Task: estimate the vdW-DF result for a sheet of WSTe in R3m (3 layers) (remark: doubtful).
Answer: WF 3.0 eV

Task: estimate the PET-OMAD-S (machine-learned potential) result for AgHf2N3 in R-3m.
Answer: softest optical mode frequency at q = 0 (negative if unstable) 66.80 cm⁻¹

Task: estimate the r²SCAN result for the (100) P1 Sn1 Sr1 surface in P4/nmm, #129 (8.6 Å thick layer).
Answer: N(E) within ~0.2 eV of EF 0.328 states/eV per atom

Task: estimate the r²SCAN result for a neutral Ge-on-W antisite (Ge_{W}) in Ge1 Si3 Ti3 W1 in Pm, #6 (32-atom simulation cell, with respect to the elemental phases).
Answer: formation energy 1.2 eV

Task: estimate the HSE06@PBE result for the (11-20) surface of CuPt-ordered InAlP2 in R3m (4.0 Å film).
Answer: ionization potential 6.2 eV

Q: What does PBE+D3 give for the (11-20) As1 Ga1 I1 Li1 surface in R3m, #160 (6.2 Å thick layer)?
A: The calculated Eg is 0.9 eV.

Task: estimate the GGA-PBEsol result for Al3 Cu1 in C2/m, #12.
Answer: N(E) within ~0.2 eV of EF 0.338 states/eV per atom and mean magnitude of the group velocity on the Fermi surface 11.32 10⁵ m/s

Task: estimate the GGA-PBEsol result for the (010) Mn1 Mo1 surface in Cmmm, #65 (8.5 Å thick layer).
Answer: average nearest-neighbor distance 2.540 Å, distance between the top and bottom atomic planes of the slab 6.361 Å and minimum atomic pair distance r_min 2.517 Å

Task: estimate the PBE+D3(BJ) result for silicon diselenide in Ibam, #72.
Answer: a-axis length 5.859 Å, unit-cell parameter b 9.485 Å and length of lattice vector c 5.838 Å
In experiments on it, a = 5.76, b = 6.03, c = 9.76 Å (diffraction, on the paper's own axes).

Q: What does r²SCAN give for a neutral missing Ni atom (V_{Ni}) (site 1 of 2) in Al5 Ni3 in C2/m, #12 (32 atoms/cell)?
A: The N(E) within ~0.4 eV of EF is 0.389 states/eV per atom.

Q: What does PET-OMat-S (machine-learned potential) give for ordered RuGe0.5Si0.5 in P2_1, #4?
A: The softest optical mode frequency at q = 0 (negative if unstable) is 122.2 cm⁻¹.

Q: What does GGA-PBEsol give for As1 Br1 Ga2 in Pmn2_1, #31 (remark: doubtful)?
A: The static dielectric constant ε0 is 17.

Q: What does PBE0@PBE give for the (001) I1 K1 O4 surface in I4_1/a, #88 (13.0 Å thick layer)?
A: The ionization potential is 9.5 eV.

Task: estimate the GGA-PBE result for the (11-20) surface of NiAs-type PtBi in P63/mmc (6.5 Å film) (remark: doubtful).
Answer: N(E) within ~0.2 eV of EF 0.536 states/eV per atom

Q: What does GGA-PBE give for Co1 Ru1 Si3 W1 Zr3 in Pm, #6?
A: The formation energy from the elements is -0.8 eV atom⁻¹.

Task: estimate the HSE06@PBE result for the (100) Hf1 O4 Sn1 surface in Cmmm, #65 (10.3 Å thick layer).
Answer: calculated minimum direct energy gap 2.726 eV